formula, symmetry, case, theory, remark, result, experimental value
Ta₂Ni₃, P4/nmm, -, DFT (r2SCAN), -, theoretical density 13.29 g/cm³; energy above the lowest-energy combination of other phases 23 meV atom⁻¹; cohesive energy per atom 6.26 eV per atom; density of states at the Fermi energy 0.43 per eV per atom, -
(110) Hf₂TcRu surface, Fm3̄m, -, the study of adsorption in HSE06 (starting from r2SCAN's structures), -, adsorption energy E_ads of H at the HSE06 level -1.329 eV, -
Sr2IrO3, Immm, -, DFT (r2SCAN), -, formation enthalpy -2.2 eV per atom, -
Ce₂InGe₂, P4/mbm, -, DFT (r2SCAN), the magnetic order is undecided, net magnetic moment μ 0.0 μB per atom, -
(011̄2) Hg₃SiO₂F₆ surface, P3̄m1, -, "HSE06, as a correction to r2SCAN+rVV10", about 0.5 eV less on a face of like energy; a learned potential puts a cut that couldn't be used 0.11 J/m² lower, HSE06 ionization potential of the most stable surface 9.61 eV; HSE06 electron affinity 5.89 eV, -
ordered Hf₁.₅Zr₀.₅C, R3̄m, -, DFT (r2SCAN), -, theoretical density 10.78 g/cm³; energy above the lowest-energy combination of other phases 16 meV atom⁻¹; cohesive energy per atom 7.43 eV per atom; density of states at the Fermi energy 0.30 per eV per atom, -
NiSiO3, C2/c, (110) surface, r2SCAN+U, -, E_surf 1.1 J/m², -
(011) alpha-PbO2-type zinc fluoride surface, -, -, r2SCAN+rVV10, -, E_surf 0.9 J/m², -
KZnAs, P6₃/mmc, elements: metals, r2SCAN+rVV10, -, lowest antisite pair formation energy 2.73 eV, -
Li2TeO4, P4122, -, r2SCAN+D4, -, V/N 11 Å^3/atom, volume 10.82 Å³/atom (diffraction)
LiCeZnAs₂, P3m1, -, r2SCAN+rVV10, the magnetic order is undecided, net magnetic moment μ 0.0 μB per atom, -
Pb₁₅CoTe₂₄, P1, -, r2SCAN+rVV10, -, highest magnetic moment on any atom 2.22 μ_B; volume magnetization μ0M 0.00 T; energy gain of the FM state over the most stable alternative spin configuration -2 meV per magnetic atom, -
Zr4BN3, Pm-3m, -, DFT-PBEsol, -, V/N 12 Å^3/atom, -
ordered Cu₂Cd₀.₅Zn₀.₅SiS₄, P4̄2m, -, DFT (r2SCAN), -, theoretical density 4.18 g/cm³; energy above the lowest-energy combination of other phases 10 meV atom⁻¹; cohesive energy per atom 3.84 eV per atom, -
Ag3PTe4, Pmn21, start: HSE06, G0W0@HSE06 (with r2SCAN's spin-orbit coupling added), -, "minimum direct G0W0 band gap with spin-orbit coupling (HSE06 starting point) 0.72 eV; difference between the lowest direct and fundamental band gaps (E_dir − Eg) from G₀W₀ on top of HSE06, including SOC 0.00 eV", -
Mg₂Ti₃O₈, P6₃mc, -, DFT (r2SCAN), -, bulk modulus 153 GPa, -